Computed values

* K5AlO4 (Pca21): r²SCAN net magnetic moment 0.00 μB/atom
* (0001)-oriented Tl3LaS3 surface (#148): r2SCAN+rVV10 ionization energy 4.65 eV
* (011)-oriented LaAgZnTeO6 surface (#4): r²SCAN surface energy 0.75 J/m2
* ThVN3 (C2/c): HSE06 computed least direct gap 2.89 eV
* (112)-oriented TaCuSi surface (#129): r²SCAN work function 4.51 eV
* (10-11)-oriented ScRh2In surface (#194): r²SCAN surface energy 1.42 J/m2
* Zr5Ge3 (#193): r²SCAN density 7.05 g/cm³, energy above competing phases -13 meV/atom, cohesive energy 5.89 eV/atom, states at Fermi level 0.42 per eV per atom; vs observed: density = 7.29 g/cm³ (Mn5Si3 type, x-ray density)
* PrN (praseodymium(III) nitride) (#160), (02-21) slab: r2SCAN+rVV10 surface energy 1.57 J/m2
* ZnGa2GeN4 (#121): r²SCAN computed band gap 2.04 eV; vs observed: ZnGa2GeN4 (alloy, P63mc): band gap = 3.02 eV
* HfNbONS2 (P21): HSE06, on the structure from r2SCAN+rVV10 electronic permittivity in HSE06 8.73
* HfGeTe (#129): r2SCAN+rVV10 shear modulus 66 GPa, Young's modulus 163 GPa
* Tl2S (P-3m1): HSE06+D3 net magnetic moment 0.00 μB/atom
* Na6Cu3ZrTi2O12 (#12): r2SCAN, with HSE06's ε∞ highest vibration at Γ, with the longitudinal shift 687 cm⁻¹, static birefringence 6.03
* LaPrNiN2 (#62): r²SCAN density 7.26 g/cm³, energy above competing phases 0 meV/atom, states at Fermi level 0.19 per eV per atom
* (010)-oriented AgZn3AuO5 surface (#8): r²SCAN ionization energy 5.81 eV
* KCu3S2 (#166): r2SCAN+rVV10 change of the mean refractive index with pressure 62.57 10⁻³ per GPa, largest stress-optic coefficient 28.98 per TPa, largest acousto-optic figure of merit for longitudinal sound 132.98 10⁻¹⁵ s³/kg, largest Brillouin figure n⁷p²/ρv 3186 10⁻⁹ m² s/kg